Calculated properties

We ran r2SCAN+rVV10 on LiPdSn (P4/nmm) and found that its volume is 19 Å³ per atom.
When Mg2ZnGa3 (Cmcm) is calculated with r²SCAN, the volume is 18 Å³ per atom.
We ran HSE06+D3 on PbCu2SiS4 (P3_221) and found that its volume is 19 Å³ per atom.
We ran r²SCAN on Be2SnGeAs4 (I-4) and found that its volume is 21 Å³ per atom.
We ran HSE on Y5AuTe4 (I4/m) and found that its volume is 29 Å³ per atom.
We ran r²SCAN on CaCd4O5 (I4/m) and found that its volume is 13 Å³ per atom.
We ran r²SCAN on SrIr2GaSi (P4/nmm) and found that its volume is 18 Å³ per atom.
We ran r2SCAN+D4 on Ac4Ir2Cl (R-3m) and found that its volume is 34 Å³ per atom.
When La2Pd4GaGe3 (P-4m2) is calculated with r²SCAN, the volume is 19 Å³ per atom.
We ran r²SCAN on AgSn4 (Ccce) and found that its volume is 26 Å³ per atom.
We ran r²SCAN on GdScO3 (Pnma) and found that its volume is 13 Å³ per atom. Experimentally, it has a volume of 12.47 Å³/atom (diffraction).
We ran HSEsol on Ag3Se4Cl (R3m) and found that its volume is 26 Å³ per atom.
When CoIn6O12 (R-3) is calculated with r²SCAN, the volume is 12 Å³ per atom.
When Cr2SiO4 (Fddd) is calculated with r2SCAN+rVV10, the volume is 11 Å³ per atom. Experimentally, it has a volume of 10.89 Å³/atom (diffraction).
When AgTe2 (Pa-3) is calculated with r2SCAN+rVV10, the volume is 28 Å³ per atom.
We ran r2SCAN+rVV10 on Sc5BSe4 (R-3m) and found that its volume is 19 Å³ per atom.